First-principles data

trigonal Nb3CO2 (space group P-3m1) by DFT-LDA => computed band gap 0.00 eV
cubic LaRu4P12 (space group Im-3) by r2SCAN meta-GGA => lattice constant a 8.084 Å, density 5.750 g/cm³, mean distance to the nearest neighbour 2.357 Å, shortest distance from Ru to its first shell of neighbours 2.364 Å, longest distance from Ru to its first shell of neighbours 2.364 Å [experiment: a = 8.056 Å]
RbPb2I5 (space group I4/mcm) by DFT (PBEsol) => computed band gap 1.88 eV
monoclinic WMo3S6Se2 (space group Cm), ε_biax = +4.5% in the (100) plane, all other strains zero by DFT (PBE) (remark: doubtful: the gap is so narrow that the bands may be inverted) => electron effective mass 0.58 m_e
tetragonal WNi (space group P4/mmm) by DFT (PBEsol) => volume 13.0 Å³/atom
tetragonal KCdSb (space group P4/nmm) by r2SCAN meta-GGA (remark: doubtful: so small a gap may close between the k-points) => computed band gap 0.03 eV
tetragonal TaTiC2 (space group P4/mmm) by PET-OMat-S (machine-learned potential) => lowest optical phonon at the zone centre (negative if imaginary) 234.6 cm⁻¹
trigonal Ga5AlP6 (space group P3m1), uniaxial [1-100] strain of -1% by HSE06@PBE => computed band gap 2.02 eV
KLuS2 (space group R-3m), +1.5% biaxial strain in the (10-10) plane by r2SCAN meta-GGA => static dielectric constant 11.3
tetragonal Bi2O2Se (space group I4/mmm), ε_biax = +1.6% in the (001) plane, all other strains zero by DFT (PBEsol) => lowest optical phonon at the zone centre (negative if imaginary) 16.53 cm⁻¹
PtTi2 (space group Fm-3m) by DFT (PBEsol) => density 8.751 g/cm³, mean distance to the nearest neighbour 2.617 Å, lattice constant a 6.044 Å, mean distance from the Ti site to its 4 nearest neighbours 2.617 Å
anatase HfO2 (space group I4_1/amd), -0.5% equibiaxial strain in (001) by GW (G0W0 from PBEsol) => computed smallest direct gap 6.807 eV [experiment: unstrained HfO2 (monoclinic, P21/c): smallest direct gap = 5.61 eV (powder, 300 K, diffuse reflectance)]